Formula	Symmetry	Case	Theory	Remark	Result	measured
monoclinic FrAsH	C2/m	-	rSCAN	-	computed largest gap near E_F 0.619 eV; computed energy gap between occupied and unoccupied states 0.619 eV	-
tetragonal Ag₅Pd₄	I4/mmm	-	r²SCAN	-	E_f -0.1 eV per atom	-
orthorhombic FeMn₅	Cmmm	-	PBEsol	doubtful	lowest Γ-point phonon frequency excluding acoustic modes (imaginary reported as negative) 162.1 cm⁻¹	-
monoclinic OsRuSe₄	P2/m	neutral vacant ruthenium site (Va_Ru), periodic cell with 24 atoms	r²SCAN	-	average outward breathing displacement of the defect's nearest neighbours 0.029 Å; largest atomic shift in the host crystal 0.080 Å	-
orthorhombic PdRb₂F₃Cl	Amm2	(110) surface, 8.9-Å-thick slab	PBEsol	-	conduction band minimum below the vacuum level 3.2 eV	-
monoclinic Sn₃Ag₂Au₄	C2/m	-	BEEF-vdW	-	mean atomic volume 22 Å^3/atom	-
D03 GaFe₃	-	gold replacing iron (Au_Fe) (next to 4 Fe and 4 Ga), 1 in every 24 substituted	PBEsol+DMFT	-	largest long-lived d-shell local moment in the paramagnetic state 2.396 μB; largest equal-time local magnetic moment of any d shell 2.658 μB	-
trigonal Al₃GaPAs₃	P3m1	neutral vacant arsenic site (Va_As) (next to 3 Al and 1 Ga), periodic cell with 32 atoms	HSE06	-	computed energy gap between occupied and unoccupied states 0.000 eV	-
Zr₂O	-	(010)-oriented slab, t ≈ 8 Å, outermost Zr atoms replaced with Ti	PBEsol+SOC	-	E_vac − E_F 3.5 eV	-
tetragonal Ca₅Se₄Te	I4/m	(001) surface, 6.0-Å-thick slab	r²SCAN	-	specific surface energy 0.4 J/m^2	-
half-Heusler lithium magnesium nitride	-	(110) surface, 3.5-Å-thick slab	HSE06	-	computed smallest direct gap 2.028 eV	bulk LiMgN (alloy, Fm-3m): band gap = 3.3 eV
monoclinic W₃Si₅C₈	Pm	nitrogen replacing carbon (N_C) (site 6 of 8), 1 in every 16 substituted	HSE06	doubtful: the cells may differ in a second way, such as a distortion that only some of them made, so their differences needn't come from the stated change	DOS near E_F (about ±0.4 eV) 0.143 states/eV per atom	-
BaCu2O4	I41/a	Cl substituting for O, 1 in 16	PBEsol+SOC	-	net spin magnetization integrated over the cell 0.997 μB; maximum local spin moment 0.287 μB; maximum on-site orbital magnetic moment (absolute value) 0.017 μB	-
tetragonal AuY₅Te₄	I4/m	-	rMS-RPBEl	doubtful: it includes the strain energy of another functional's geometry	E_f -1.3 eV per atom	-
orthorhombic GaPdY	Pnma	(001) surface, 15.0-Å-thick slab	SOGGA	doubtful: it includes the strain energy of another functional's geometry	specific surface energy 1.7 J/m^2	-
rhombohedral GaLa₂Te	R3̄m	(112̄0) surface, 8.6-Å-thick slab	PBEsol	-	specific surface energy 0.9 J/m^2	-
GdFeO3-type lanthanum titanium trioxide	-	(100) surface, 5.6-Å-thick slab	HSE06	-	E_vac − E_F 2.7 eV	-
PdPt3Ge2	Pmc21	-	r²SCAN	-	DOS near E_F (about ±0.4 eV) 0.187 states/eV per atom; Voigt–Reuss–Hill shear modulus 36.88 GPa; Young's modulus (Voigt–Reuss–Hill average) 103.7 GPa; ν_H 0.405; longitudinal wave velocity of the polycrystalline aggregate 3.938 km/s; isotropic aggregate V_S 1.573 km/s	-
InGa3As3Sb	P3m1	Ge substituting for As (next to 3 Ga and 1 In), 1 in 12	PBEsol	-	computed energy gap between occupied and unoccupied states 0.000 eV	-
β′-molybdic oxide	-	magnesium replacing molybdenum (Mg_Mo) (site 1 of 2), 1 in every 8 substituted	r2SCAN+rVV10	-	net spin magnetization integrated over the cell 4 μB; maximum local spin moment 1.469 μB	-
orthorhombic In₄Se₃S	Imm2	neutral indium-on-selenium antisite (In_Se) (site 1 of 3), periodic cell with 32 atoms	r2SCAN+D3(BJ)	-	average outward breathing displacement of the defect's nearest neighbours 0.169 Å; largest atomic shift in the host crystal 1.384 Å	-
orthorhombic ZnCs₂Cl₂F₃	Cmmm	-	r²SCAN	-	DOS near E_F (about ±0.4 eV) 0.335 states/eV per atom	-
orthorhombic PdRh₅Y₆	Cmmm	-	r2SCAN+D3(BJ)	-	DOS near E_F (about ±0.4 eV) 0.467 states/eV per atom	-
Cd2Zn3Te5	Cm	Cu substituting for Cd (site 2 of 2), 1 in 6	LDA	doubtful: it includes the strain energy of another functional's geometry	ΔE_sub 1.0 eV	-